Benchmark for YAgTe2 (P-421m)

### Density
| source | value | notes |
|---|---|---|
| expt. | 6.45 g/cm³ | tetragonal, AgGdTe2 type, X-ray |
| HSE06+D3 | 6.76 g/cm³ | calculated |
| r2SCANh | 6.27 g/cm³ | calculated |
| PBEsol | 6.66 g/cm³ | calculated |
| HSE06 | 6.29 g/cm³ | calculated |
| r2SCAN+rVV10 | 6.4 g/cm³ | calculated |
| PBE | 6.26 g/cm³ | calculated |
| HSEsol | 6.55 g/cm³ | calculated |
| r²SCAN | 6.27 g/cm³ | calculated |

### Lattice constant c
| source | value | notes |
|---|---|---|
| expt. | 4.593 Å | low-temperature tetragonal, powder XRD |
| expt. | 4.595 Å | - |
| expt. | 4.581 Å | - |
| r²SCAN | 4.669 Å | calculated |
| PBEsol | 4.702 Å | calculated |

### Lattice constant a
| source | value | notes |
|---|---|---|
| expt. | 7.149 Å | low-temperature tetragonal, powder XRD |
| expt. | 7.14 Å | - |
| r²SCAN | 7.16 Å | calculated |
| PBEsol | 6.923 Å | calculated |